Calculated properties

| crystal | space group | experiment | functional | result |
|---|---|---|---|---|
| ZnSiO$_{3}$ | Pnma | - | HSE06 | calculated smallest direct band-gap energy E$_{g}$,dir 5.17 eV |
| Sr$_{4}$MgZnPt$_{6}$F$_{36}$ | P1 | - | r²SCAN0 | calculated smallest direct band-gap energy E$_{g}$,dir 5.51 eV; crystal density 5.57 g/cm^3; ΔE vs. competing phases 24 meV atom⁻¹ |
| BiIrMo3O12 | R-3 | - | HSE06 | calculated smallest direct band-gap energy E$_{g}$,dir 3.09 eV |
| WSi2N4 | P-6m2 | - | HSE06 | calculated smallest direct band-gap energy E$_{g}$,dir 2.84 eV; calculated E$_{g}$ (with SOC) 2.49 eV |
| tetragonal BaO$_{2}$ | - | density = 5.43 g/cm³ (tetragonal) | PBE0 | calculated smallest direct band-gap energy E$_{g}$,dir 4.48 eV; crystal density 5.67 g/cm^3; ΔE vs. competing phases -207 meV atom⁻¹ |
| AsI3 | R-3 | - | HSE06 | calculated smallest direct band-gap energy E$_{g}$,dir 2.89 eV |
| CuAl$_{5}$TeS$_{7}$ | P$\bar{3}$m1 | - | HSE06 | calculated smallest direct band-gap energy E$_{g}$,dir 2.42 eV; calculated E$_{g}$ (with SOC) 2.40 eV |
| Ba$_{4}$SnTe$_{5}$ | I4 | - | HSE06 | calculated smallest direct band-gap energy E$_{g}$,dir 2.51 eV; calculated E$_{g}$ (with SOC) 2.15 eV; crystal density 5.17 g/cm^3; ΔE vs. competing phases 28 meV atom⁻¹ |
| B$_{4}$AsP$_{3}$ | P$\bar{4}$3m | - | HSE06 | calculated smallest direct band-gap energy E$_{g}$,dir 1.91 eV; calculated E$_{g}$ (with SOC) 1.85 eV |
| chernovite (YAsO$_{4}$) | - | - | HSE06 | calculated smallest direct band-gap energy E$_{g}$,dir 6.11 eV |
| Hf3N4 | C2/m | Hf3N4 (I-43d): band gap = 2.05 eV (soft X-ray absorption and emission spectroscopy) | r²SCAN+rVV10 | calculated smallest direct band-gap energy E$_{g}$,dir 1.27 eV |
| Sc$_{6}$IrO$_{12}$ | R$\bar{3}$ | - | HSE06 | calculated smallest direct band-gap energy E$_{g}$,dir 2.29 eV |
| Sr3Fe2TiO8 | P4/mmm | - | r²SCAN+U | calculated smallest direct band-gap energy E$_{g}$,dir 2.08 eV |
| AgI | P-3m1 | AgI (P63mc): band gap = 2.8 eV; AgI (iodyrite, P63mc): density = 5.68 g/cm³; AgI (wurtzite, P63mc): band gap = 2.8 eV (300 K) | HSE06+D3 | calculated smallest direct band-gap energy E$_{g}$,dir 2.52 eV; calculated E$_{g}$ (with SOC) 2.19 eV; crystal density 6.34 g/cm^3; ΔE vs. competing phases 18 meV atom⁻¹ |
| MgAs$_{2}$O$_{6}$ | P$\bar{3}$1m | - | HSE06 | calculated smallest direct band-gap energy E$_{g}$,dir 5.45 eV; calculated E$_{g}$ (with SOC) 5.34 eV |
| NaAg$_{16}$Hg$_{6}$TcSi$_{8}$O$_{32}$ | C2 | - | HSE06 | calculated smallest direct band-gap energy E$_{g}$,dir 1.58 eV |
| Al$_{4}$PS$_{2}$Br$_{5}$ | Cmc2$_{1}$ | - | HSE06 | calculated smallest direct band-gap energy E$_{g}$,dir 4.47 eV; calculated E$_{g}$ (with SOC) 4.28 eV |
| KNaGa$_{2}$O$_{4}$ | I$\bar{4}$ | - | HSE06 | calculated smallest direct band-gap energy E$_{g}$,dir 4.59 eV; calculated E$_{g}$ (with SOC) 4.59 eV; crystal density 3.88 g/cm^3; ΔE vs. competing phases 33 meV atom⁻¹ |
| Bi$_{2}$O$_{3}$ | P2$_{1}$2$_{1}$2 | Bi2O3 (β, tetragonal, P-421c): band gap = 2.58 eV | HSE06 | calculated smallest direct band-gap energy E$_{g}$,dir 3.26 eV |
| CaGa$_{4}$O$_{7}$ | C2/c | - | HSE06 | calculated smallest direct band-gap energy E$_{g}$,dir 4.45 eV; crystal density 4.38 g/cm^3; ΔE vs. competing phases -21 meV atom⁻¹ |
| 2H-VS$_{2}$ | - | - | HSE06 | calculated smallest direct band-gap energy E$_{g}$,dir 0.93 eV |
| orthorhombic Y2Mo3O12 | Pbcn | - | PBEsol | calculated smallest direct band-gap energy E$_{g}$,dir 3.99 eV |
| ThHfO$_{4}$ | P2/c | - | HSE06 | calculated smallest direct band-gap energy E$_{g}$,dir 6.46 eV |
| cinnabar-type HgSe | - | HgSe (F-43m): band gap = 0.0 eV (zero-gap material); HgSe (sphalerite, F-43m): density = 8.25 g/cm³ | HSE06+D3 | calculated smallest direct band-gap energy E$_{g}$,dir 1.35 eV; calculated E$_{g}$ (with SOC) 1.23 eV; crystal density 9.29 g/cm^3; ΔE vs. competing phases -163 meV atom⁻¹ |